Simulation summary

Calculations on a neutral Ti-on-Pt antisite defect in TiPtSi (titanium platinum silicide) (F-43m) (supercell size: 24 atoms) with DFT-PBE (remark: doubtful) yield a cell spin magnetic moment of 4 μ_B.
With HSE06@PBE, we obtain for a (001)-oriented surface of stishovite (SiO2) (8.1 Å slab) a calculated direct gap E_g,dir of 4.401 eV. In the lab, bulk SiO2 (P42/mnm) shows an optical gap of 8.75 eV (single crystal, 290 K, optical absorption threshold).
With vdW-DF, we obtain for CaMn2Se4 (Fd-3m) (remark: not the ground state) a magnetization M of 1.14 Bohr magnetons per atom.
Calculations on a neutral vacant O site (site 2 of 3) in RuIr3O8 (ruthenium iridium oxide) (Cmmm) (pure-element reservoirs, 24-atom supercell) with DFT-PBEsol (remark: doubtful: it includes the strain energy of another functional's geometry) yield a defect formation enthalpy ΔH_f of 3.82 eV.
Calculations on substitutional Sn on the Sb site (next to 6 Sb) in BiSb3 (bismuth antimonide) (R3m) (1 out of 21) with DFT-PBE (remark: doubtful: it includes the strain energy of another functional's geometry) yield a ΔE_sub of -0.03 eV.
With DFT-PBE, we obtain for a neutral In-on-Al antisite defect in InAlAsSb (Pmm2) (supercell size: 32 atoms) an average displacement of first-nearest-neighbor atoms away from the defect site of 0.145 Å and a max. displacement of host atoms of 0.148 Å.
With DFT (LDA), we obtain for a neutral Al vacancy (9-fold site) in CoAuAl3 (P3m1) (30-atom cell) an average DOS within approximately ±0.4 eV of the Fermi level of 0.349 states/eV per atom.
Calculations on δ-GaSe (P6_3mc) with PBE+D4 yield a formation energy of -0.55 eV atom⁻¹. In experiments on GaSe (phase not stated), the formation enthalpy is -146.4 kJ/mol, or -0.7587 eV/atom (298 K).